First-principles data

[AM05] BaCa2SrNb2O9 (P-3m1) (remark: doubtful: the cell and its end members may not have kept one structure): mixing enthalpy with respect to P-3m1 Ba3SrNb2O9 and P-3m1 Ca3SrNb2O9 = -5.847 meV/atom
[GGA-PBEsol] RbKBaSrI6 (R3): CBM effective mass = 0.33 m₀
[HSE06] Mg2PbSeS2 (C2/m): max. Γ phonon freq. (computed cell) = 332.3 cm⁻¹, mixing enthalpy with respect to P-3m1 Mg2PbS3 and P-3m1 Mg2PbSe3 = 6.065 meV/atom
[HSE06] KTlSe3 (Cmc21): hole effective mass m_h* harmonically averaged over directions = 1.023 m₀
[LDA] ZrS2 (P63mc), -1.5% biaxial strain in the (0001) plane: V/N = 20.7 Å3/atom
[LDA] MgMoIr2 (P4/mmm): DOS within ~0.2 eV of E_F = 0.585 states/eV per atom, mean magnitude of the group velocity on the Fermi surface = 5.796 10⁵ m/s
[SOGGA] Ta4AlC2As (P-6m2): ΔE_f = -0.60 eV per atom
[GGA-PBEsol] Ir2CuAl (P4mm) (remark: without LO-TO splitting): maximum zone-center phonon frequency (no LO-TO splitting) = 340 cm⁻¹
[PET-OMat-S (machine-learned potential)] AgZn3InS5 (P1), at 1 GPa: V/N = 21.7 Å3/atom
[r²SCAN] Mg3AlGaO6 (R3m): lowest optical phonon frequency at Γ (imaginary shown as negative) = 80.91 cm⁻¹, ⟨ε_∞⟩ = 3.106, long-wavelength refractive index n_∞ averaged over polarisation directions = 1.762, Δn (n_e − n_o) = -0.009
[MACE-MPA-0+D3(BJ) (machine-learned potential)] YBiO2I2 (P4mm): V/N = 24.0 Å3/atom
[r²SCAN] GaO (Immm), at 8 GPa (remark: without LO-TO splitting): maximum zone-center phonon frequency (no LO-TO splitting) = 632 cm⁻¹
[MACE-MPA-0 (machine-learned potential)] CrC2 (P6/mmm) (remark: not the ground state): lowest optical phonon frequency at Γ (imaginary shown as negative) = -385.2 cm⁻¹
[r²SCAN-L] InAl3P3Sb (Pmm2), +1.5% biaxial strain in the (001) plane: E_strain = 3.098 meV/atom, average in-plane normal stress (+ tensile, − compressive) = 1.581 GPa
[r²SCAN] MgZnSe2 (R-3m), -3.6% biaxial strain in the (10-10) plane, other dimensions held: average nearest-neighbour interatomic distance = 2.600 angstrom, d_min(Zn–first shell) = 2.583 angstrom, distance from zinc to the furthest atom in its first coordination sphere = 2.664 angstrom
[r²SCAN] kotulskite (PdTe), -1.5% uniaxial strain along [0001]: V/N = 21.6 Å3/atom [measured: unstrained PdTe (P63/mmc): volume = 21.17 Å³/atom (diffraction)]
[GGA-PBEsol] TiPd2 (I4/mmm), -3% uniaxial strain along [001], other dimensions held: lowest optical phonon frequency at Γ (imaginary shown as negative) = 156.1 cm⁻¹
[AM05] CaZnAl4 (F-43m), on the lattice of CaMgAl4: DOS within ~0.2 eV of E_F = 0.475 states/eV per atom
[PET-OMat-S (machine-learned potential)] InGaSbAs (Pmc21) (remark: metallic, and in good metals electrons carry most of the heat; the lattice part leaves out scattering by electrons, so may be too high): lattice thermal conductivity (κ_xx + κ_yy + κ_zz)/3 at 300 K = 9.862 W/mK, orientation-averaged phonon thermal conductivity at 300 K for isotopically pure material = 9.919 W/mK
[r²SCAN] PtCuAl6 (P4/mmm): V/N = 14.7 Å3/atom
[LDA] WC-type ZrS, +2% biaxial strain in the (10-10) plane (remark: without LO-TO splitting): maximum zone-center phonon frequency (no LO-TO splitting) = 328 cm⁻¹
[TPSS] ZrAl2Si (I-4m2): V/N = 16.4 Å3/atom
[r²SCAN] Zr2Au3In2 (R-3m): ΔE_f = -0.41 eV per atom
[r²SCAN+rVV10] AgNi2InSb (P3m1), on the lattice of CoNi2InSb: calculated E_gap = 0.00 eV
[HSE06] B1 InN, -1.6% biaxial strain in the (110) plane: lowest optical phonon frequency at Γ (imaginary shown as negative) = 283.3 cm⁻¹
[LDA] ZnTl2Se4 (I-4): V/N = 26.2 Å3/atom
[GGA-PBEsol] KLi2SbS4 (I-42m), +3% shear strain between [110] and [001]: E_strain = 0.964 meV/atom, τ = 0.443 GPa
[r²SCAN] Y2ScCuAg2O6 (C2) (remark: doubtful): hole effective mass m_h* harmonically averaged over directions = 3.417 m₀
[r²SCAN] AlHfIr2 (Fm-3m), on the lattice of MgHfIr2: DOS within ~0.2 eV of E_F = 0.878 states/eV per atom, mean magnitude of the group velocity on the Fermi surface = 3.177 10⁵ m/s, free-carrier plasma energy averaged over all directions = 4.774 eV, direction-averaged resistivity scaling figure of merit (ρ_0λ) = 8.428 10⁻¹⁶ Ω m²
[GGA-PBEsol] KCaI3 (R-3): ΔE_f = -1.74 eV per atom
[HSE06] ilmenite CdSnO3 (R-3), -1.5% uniaxial strain along [11-20]: calculated E_gap = 2.86 eV [measured: unstrained CdSnO3 (ilmenite, R-3): band gap = 3.07 eV]
[PET-OMat-S (machine-learned potential)] CaO2 (Immm), -1.5% biaxial strain in the (100) plane: E_strain = 2.899 meV/atom, average in-plane normal stress (+ tensile, − compressive) = -2.417 GPa